First-principles data

Formula; Symmetry; Case; Method; Remark; Result; expt.
chalcopyrite zinc tin diarsenide; I-42d, No. 122; under 1.5 GPa pressure; revPBE; -; lowest zone-center optical phonon frequency (negative if imaginary) 61.15 cm^-1; -
CoCu2Al; Cmmm; -; DFT (PBE); -; "average DOS within approximately ±0.2 eV of the Fermi level 0.597 states/eV per atom; Fermi-surface average of vF 3.310 10⁵ m/s; DOS spin polarization near EF -43.48 %; largest atomic spin magnetic moment 1.443 μ_B"; -
SrAsNO2; P4/mmm, No. 123; -; MACE-MPA-0 (machine-learned potential); -; B0 141 GPa; -
HgZn3S4; P3m1; +1.5% biaxial strain in the (0001) plane; DFT (PBE); doubtful; εs 12; -
TaSnS2Se2; -; sheet; MS2; -; calculated band gap Eg 0.0 eV; -
GeSi5N8; I-4, No. 82; -; PBE+rVV10L; -; V/N 10 Å^3/atom; -
ZrTiO4; Cmmm; -2.4% biaxial strain in the (100) plane, other dimensions held; rigid-ion Morse (force field); -; "strain energy Es 26.33 meV/atom; avg. in-plane stress (+ = tension) -16.11 GPa"; -
LaYTa2O8 (lanthanum yttrium tantalum oxide); C2, No. 5; -; MACE-MPA-0+D3(BJ) (machine-learned potential); without LO-TO splitting; highest phonon wavenumber at q = 0 (without LO–TO splitting) 783 cm^-1; -
Hg3S2Se; Cm, No. 8; -; MACE-MPA-0 (machine-learned potential); -; lowest zone-center optical phonon frequency (negative if imaginary) 21.04 cm^-1; -
stannite Cu2HgSiTe4; -; under biaxial strain of -2.4% in the (001) plane; DFT (PBEsol); -; lowest zone-center optical phonon frequency (negative if imaginary) 34.73 cm^-1; -
intermetallic NiAl2; I4/mmm, No. 139; sheared by +2.25% between the [001] and [100] axes; PW91; -; "average DOS within approximately ±0.2 eV of the Fermi level 0.256 states/eV per atom; Fermi-surface average of vF 8.171 10⁵ m/s; strain energy Es 2.286 meV/atom; shear stress σs 2.453 GPa"; -
hexagonal Gd2O3; P-3m1; -; DFT (PBEsol); -; V/N 14 Å^3/atom; Gd2O3 (Ia-3): volume 15.70 Å³/atom (diffraction)
CuTaO3 (copper tantalum oxide); Cmcm, No. 63; -; DFT (PBE); -; electron band mass 1.16 m0; -
Zn2SSe; P2_1/m, No. 11; -; DFT (PBE); -; "crystallographic density Dx 4.302 g/cc; mean nearest-neighbor separation 2.409 Å; length of lattice vector a 6.695 Å; lattice parameter b 3.736 Å; cell length c 7.493 Å; angle β between the conventional lattice vectors a and c 95.28 deg"; -
Ru3Si; Fm-3m; on the lattice of Fe3Si; DFT (PBEsol); -; "mean nearest-neighbor separation 2.395 Å; average distance from the Ru site to its 8 nearest neighbors 2.395 Å"; -
Cs6OCl4; R-3c, No. 167; ε = +2% along [0001], all other strain components zero; r2SCAN meta-GGA; -; electron band mass 0.43 m0; -
wurtzite copper monoiodide; -; -; MACE-MPA-0+D3(BJ) (machine-learned potential); -; E_f -0.3 eV per atom; CuI (marshite, F-43m): formation enthalpy -67.8 kJ/mol (298 K)
V5Fe4Zn3O16 (vanadium iron zinc oxide); P-4m2, No. 115; -; PBE+U; -; E_f -2.1 eV per atom; -
La2CCl; R-3m, No. 166; -; r2SCAN meta-GGA; -; "average DOS within approximately ±0.2 eV of the Fermi level 0.373 states/eV per atom; Fermi-surface average of vF 5.191 10⁵ m/s"; -
LiPtAuGa; F-43m; -; DFT (PBEsol); -; "crystallographic density Dx 12.93 g/cc; mean nearest-neighbor separation 2.694 Å; length of lattice vector a 6.221 Å; average distance from the Au site to its 8 nearest neighbors 2.694 Å"; -
SiC; P-6m2; +3.6% biaxial strain in the (0001) plane, other dimensions held; DFT-LDA; -; lowest zone-center optical phonon frequency (negative if imaginary) 65.77 cm^-1; -
intermetallic ScMn4Al8; I4/mmm, No. 139; -; SevenNet-0 (machine-learned potential); -; E_f -0.4 eV per atom; -
intermetallic AgCuNiSn; F-43m, No. 216; -; DFT (PBEsol); -; V/N 15 Å^3/atom; -
ZrTiN2 (zirconium titanium nitride); P4/mmm, No. 123; -; optB88-vdW; -; E_f -2.1 eV per atom; -
Li2MgSn; Fm-3m; -; DFT-LDA; -; E_f -0.4 eV per atom; -
ferroelectric lithium metaniobate; -; -; DFT (PBE); -; "length of lattice vector a 5.186 Å; cell length c 14.00 Å; crystallographic density Dx 4.517 g/cc; mean nearest-neighbor separation 1.924 Å; min. O–1NN distance 1.885 Å; longest O–neighbour distance in the first coordination sphere 2.264 Å"; a = 5.147, c = 13.856 Å (trigonal R3c, 298 K), density 4.64 g/cm³ (trigonal 3m, single crystal)
InGaAlP3 (indium gallium aluminum phosphide); Cm, No. 8; -0.5% uniaxial strain parallel to [010]; PBE0@PBE; -; calculated band gap Eg 2.8 eV; -
HfZr2SiO8; P-42m, No. 111; under 7.5 GPa pressure; DFT (PBE); doubtful; harmonic mean of the directional hole effective masses 2.658 m0; -
CdMgBr2I2; Pmm2, No. 25; -; r2SCAN+D3(BJ); -; calculated minimum vertical band gap 2.889 eV; -
α-Si3N4; P31c; -; SevenNet-l3i5 (machine-learned potential); -; V/N 11 Å^3/atom; volume 10.49 Å³/atom (diffraction)
Zr4Cr2C3N3; P4mm, No. 99; FM state; DFT (PBEsol); -; "average DOS within approximately ±0.4 eV of the Fermi level 0.393 states/eV per atom; DOS spin polarization near EF 34.46 %; largest atomic spin magnetic moment 1.991 μ_B"; -
Sr4Cd4Pb3Te3 (strontium cadmium lead telluride); Cm, No. 8; under biaxial strain of -3% in the (001) plane; DFT (PBE); -; "length of lattice vector a 16.88 Å; lattice parameter b 4.376 Å; cell length c 14.51 Å; crystallographic density Dx 6.463 g/cc; mean nearest-neighbor separation 3.092 Å; min. Pb–1NN distance 2.922 Å"; -